Computed values

- BiAsSe3, neutral vacant Se site (next to 3 Bi) in a sheet, supercell of 45 atoms: LDA theoretical max. energy gap near EF 0.469 eV, theoretical energy separation between the highest filled and lowest empty states 0.469 eV
- hexagonal BaCdOSe (P63mc, No. 186), In on the Cd site, 1 in every 8 substituted: DD-RSH-CAM (remark: doubtful: the k-mesh, or the interpolation on it, may be too coarse) theoretical max. energy gap near EF 2.034 eV
- Mg6S5Se (C2/m), P substituting for S (site 2 of 3), 1 in 20: r²SCAN theoretical max. energy gap near EF 2.175 eV, theoretical energy separation between the highest filled and lowest empty states 0.326 eV
- cubic Cs2NaBiCl6 (Fm-3m, No. 225), neutral Bi interstitial, supercell of 30 atoms: GGA-PBEsol theoretical max. energy gap near EF 2.386 eV, theoretical energy separation between the highest filled and lowest empty states 0.000 eV [observed: undoped Cs2NaBiCl6 (Fm-3m): optical gap 3.1 eV (powder, diffuse reflectance)]